Calculated properties

rubidium potassium tungsten oxide RbKWO4 (space group C2/m) by r2SCAN meta-GGA -> static dielectric constant κ 6.9
LiGaAl (space group Cmcm), wavelength: 286, thickness: 10 by PBE, for the best-conducting or the mean polarisation -> lowest plasmon energy ħω_p (highest-conductivity or averaged polarization) 13.40 eV
molybdenum technetium aluminum silicide Mo2TcAl2Si4 (space group I4/mmm) by DFT (PBEsol) -> net magnetic moment μ 0.00 μB/atom
Na3SeF (space group Pm-3m) by the Bethe-Salpeter equation (on r2SCAN's bands) -> S_1 exciton binding energy (BSE) 0.398 eV, energy separation from S_1 to the first bright excitonic state 0.000 meV, total oscillator strength density of the lowest-lying bright exciton 3.97 per nm³, first bright exciton's oscillator strength in its most strongly absorbed polarisation 4.0 per nm³, ΔE_ST 87.0 meV
RuBe2 intermetallic (space group Fd-3m) by r2SCAN meta-GGA -> highest magnetic moment on any atom 0.65 Bohr magnetons, μ_0M 0.26 T, absolute DOS spin polarization at E_F 39 %, magnetic energy difference ΔE = E_other − E_FM (lowest-energy other order) 15 meV per magnetic atom
tin oxide Sn2O3 (space group P21/c) by r2SCAN meta-GGA -> formation energy from the elements -1.67 eV per atom
UB2O6 (space group C2) by r2SCAN+rVV10 -> calculated density 5.25 g/cm^3, E_hull (compound itself excluded from the hull) -12 meV/atom, cohesive energy 6.85 eV per atom; vs experiment: UB2O6 (C2/c): density = 5.1 g/cm³ (calculated from X-ray cell, X-ray diffraction)
potassium tantalum nitride KTaN2 (space group I-42d), temperature: 300, bands: hse06, carriers: holes, doping: 19 by perturbation theory (r2SCAN) -> ion-clamped dielectric constant passed to AMSET 5.1
Mo2CH (space group P63/mmc) by r2SCAN meta-GGA -> average volume per atom 10.1 Å^3/atom
SrCu3Zn2 intermetallic (space group P6/mmm) by r2SCAN meta-GGA -> formation energy from the elements -0.14 eV per atom
InGaTeO6 (space group P312), gap: HSE06, wavelength: 1064, thickness: 500 by r2SCAN with independent particles and HSE06's gap, at 1064 nm -> refractive index at 1064 nm (for photon energies below the direct gap) 1.99, optical birefringence at λ = 1064 nm (provided ħω is below the direct bandgap) 0.049
AgZnGaTe3 (space group C2221) by r2SCAN+rVV10, averaged at 300 K -> avg. m_h* 0.51 m₀
CsCl-type CsF (space group Pm-3m) by HSE06 hybrid DFT -> calculated band gap E_g 7.99 eV; vs experiment: CsF (Fm-3m): band gap = 9.9 eV
Heusler MgNi2In (space group Fm-3m) by r2SCAN meta-GGA -> formation energy from the elements -0.18 eV per atom
CaZn (space group Pm-3m) by DFT (PBE) -> calculated density 3.51 g/cm^3, E_hull (compound itself excluded from the hull) 10 meV/atom, cohesive energy 1.75 eV per atom, density of states at the Fermi energy 0.67 per eV per atom; vs experiment: CaZn (CrB type, Cmcm): density = 3.23 g/cm³ (X-ray density, X-ray diffraction)
LiAlW2N4 (space group P-3m1) by DD-r2SCANH with spin-orbit coupling -> calculated band gap E_g 0.90 eV